Computed values

When YNiGa$_{2}$ in Cmcm is calculated with r²SCAN, the lattice parameter along the a axis is 4.061 angstrom, the unit cell dimension b is 10.20 angstrom, the c lattice constant is 6.619 angstrom, the density is 6.951 g/cm^3, the average nearest-neighbour interatomic distance is 2.562 angstrom and the Ga–neighbour distance averaged over the 4 closest atoms is 2.505 angstrom. In the lab, it shows a = 4.131, b = 10.05, c = 6.62 Å (diffraction, on the paper's own axes).

When Cu$_{2}$CdSiS$_{2}$Te$_{2}$ in Fmm2 is calculated with HSE06, the lattice parameter along the a axis is 8.179 angstrom, the unit cell dimension b is 8.335 angstrom, the c lattice constant is 11.08 angstrom, the density is 5.161 g/cm^3, the average nearest-neighbour interatomic distance is 2.359 angstrom and the Cu–neighbour distance averaged over the 4 closest atoms is 2.477 angstrom.

We ran r²SCAN on Au$_{7}$Bi in Fm$\bar{3}$m and found that its lattice parameter along the a axis is 8.468 angstrom.

We ran r²SCAN on a Nb atom occupying a Ta lattice site (Nb$_{\mathrm{Ta}}$) in TaMn$_{2}$Ga in Fm$\bar{3}$m (sublattice concentration 1/8) and found that its lattice parameter along the a axis is 6.158 angstrom, its average distance from the impurity site to the 8 nearest atoms is 2.673 angstrom and its relative change in volume per atom is 0.390 %.